DFT results

ScPb2TaO6 (Imm2), Pmm2 order with 100% unlike pairs | PBEsol | electron effective mass 0.32 electron masses
MgTiO3 (C2/m), +3% biaxial strain in the (001) plane, other dimensions held | PBE (remark: doubtful) | electron effective mass 4.22 electron masses
HfZr3Se8 (P-4m2) | PBE | electron effective mass 0.52 electron masses
Y4Sc3InN8 (P2/m), -2% uniaxial strain along [001] | PBEsol (remark: doubtful: the gap is so narrow that the bands may be inverted) | electron effective mass 0.22 electron masses
MgCd2ZnO4 (Cm) | PBEsol | electron effective mass 0.11 electron masses
KNaH2Se2 (Pm), on the lattice of KNaH2S2 | PBE | electron effective mass 0.31 electron masses
Hf2ZrTiS8 (P2/m), -2% biaxial strain in the (001) plane | PBE (remark: doubtful: the gap is so narrow that the bands may be inverted) | electron effective mass 0.48 electron masses
CdZn3SeTe3 (P3m1), at 3 GPa | PBEsol (remark: doubtful: the gap is so narrow that the bands may be inverted) | electron effective mass 0.09 electron masses
Sn4S3Se5 (Cm) | PBEsol+D3 (remark: doubtful) | electron effective mass 0.30 electron masses
ZnSnO3 (C2/m) | PBEsol | electron effective mass 0.23 electron masses
InScO3 (C2/m), +2% biaxial strain in the (010) plane | PBE | electron effective mass 0.41 electron masses
ordered Ti0.5Zr0.5O2 (R-3m), at 10 GPa | r²SCAN (remark: doubtful) | electron effective mass 1.91 electron masses
defect chalcopyrite CdGa2Se4 | PBE+D3(BJ) | electron effective mass 0.14 electron masses; vs measured: electron mass 0.14 m_e (single crystal, 13 K, analysis of measured exciton spectra)
In5Ga3Se8 (C2) | PBEsol | electron effective mass 0.29 electron masses
Al3PAs2 (P3m1), +1.5% biaxial strain in the (11-20) plane, other dimensions held | PBE (remark: doubtful) | electron effective mass 0.34 electron masses
BaSnHf2O6 (Pmm2), +0.8% biaxial strain in the (001) plane | PBEsol | electron effective mass 0.91 electron masses
NaH6SO6F (R3) | PBE | electron effective mass 0.68 electron masses
monoclinic NaOH (P21/m), +2% biaxial strain in the (001) plane, other dimensions held | PBEsol | electron effective mass 0.46 electron masses
Mg2InAl3O8 (R-3m) | PBE | electron effective mass 0.35 electron masses
PbBiFeTiO6 (Imm2) | r²SCAN | electron effective mass 1.53 electron masses
K2PbGeO4 (C2) | mBJ | electron effective mass 1.40 electron masses
Zr2GeSiO8 (I-4) | PBEsol (remark: doubtful) | electron effective mass 1.60 electron masses
PbMgFeH6 (F-43m) | PBEsol | electron effective mass 0.76 electron masses
vacancy-ordered double perovskite Cs2PtI6, +1.6% biaxial strain in the (111) plane | r²SCAN+rVV10 | electron effective mass 0.37 electron masses